DFT results

10H-silicon carbide (P3m1), (10-10) slab by r²SCAN (remark: may be polar) → surface energy 3.47 J/m2; vs experiment: SiC (phase not stated): mean surface energy = 2.8 J/m² (ceramic)
Bi2TeS2 (R3m), temperature: 900, bands: hse06, carriers: holes, doping: 19 by r2SCAN's bands fitted to HSE06's (with spin-orbit coupling) → band gap of the bands used, in HSE06 with spin-orbit coupling 0.31 eV
monoclinic BaS9 (C2) by r²SCAN → density 2.37 g/cm³, cohesive energy 3.34 eV/atom
hexagonal PtBe4Al (P-6m2) by r²SCAN → bulk modulus 150 GPa
LuSc7O4 (R3m) by r²SCAN → volume 15.8 Å³/atom
tetragonal La2Bi2Ti2O3 (I4/mmm) by r²SCAN → net magnetic moment 0.00 μB/atom
cubic potassium thioantimonite (K3SbS3) (P2_13) by r2SCAN+rVV10 → shear modulus 11 GPa, Young's modulus 27 GPa
monoclinic Ni4SiB (Pm) by r2SCAN, harmonic → highest phonon at Γ without the LO shift by r2SCAN 613 cm⁻¹, most imaginary phonon (negative, or 0 if there is none) by r2SCAN -12 cm⁻¹, lowest optical phonon at Γ (negative if imaginary) by r2SCAN 91 cm⁻¹, top of the phonon spectrum by r2SCAN 680 cm⁻¹, lowest phonon among the waves that double the cell (negative if imaginary) by r2SCAN -12 cm⁻¹
monoclinic Ag6PbSnGe6Si2P12 (Cm) by Meep, on r2SCAN with the gap of HSE06 (remark: a lower bound) → wire-grid extinction ratio at 365 nm 67.6 dB
rhombohedral Tm6TaO12 (R-3) by r²SCAN (remark: 4f moments left out) → net magnetic moment 0.05 μB/atom
monoclinic MgCdSb2 (P2_1/c), temperature: 600, bands: hse06, carriers: electrons, doping: 19 by AMSET without the carriers' screening of phonons (r2SCAN's bands fitted to HSE06's, with spin-orbit coupling) → mobility of electrons at 600 K by AMSET 127 cm²/(V s), mobility of electrons at 600 K by AMSET along the second-best axis 124 cm²/(V s), share of polar phonons in the pure crystal's scattering of electrons at 600 K 95 %, rate at which polar phonons scatter electrons in the pure crystal at 600 K 49.4 per ps, mobility with 10¹⁹ electrons per cm³ at 600 K by AMSET 111 cm²/(V s), conductivity with 10¹⁹ electrons per cm³ at 600 K by AMSET 178 S/cm
cubic Ta3V3C (Fd-3m) by GGA-PBEsol → net magnetic moment 0.00 μB/atom
trigonal GeMoN2S (P3m1), (10-13) slab by r²SCAN (remark: may be polar) → surface energy 1.45 J/m2
rhombohedral Hf2ZrB2C2 (R-3m) by r²SCAN → formation energy -1.01 eV/atom
tetragonal Y2NF3 (P-4m2), (102) slab by r²SCAN (remark: may be polar) → surface energy 0.88 J/m2
β-molybdenum monoboride (Cmcm) by GGA-PBEsol → bulk modulus 329 GPa; vs experiment: MoB (I41/amd): bulk modulus = 311 GPa (powder, angle-dispersive X-ray diffraction in a diamond anvil cell)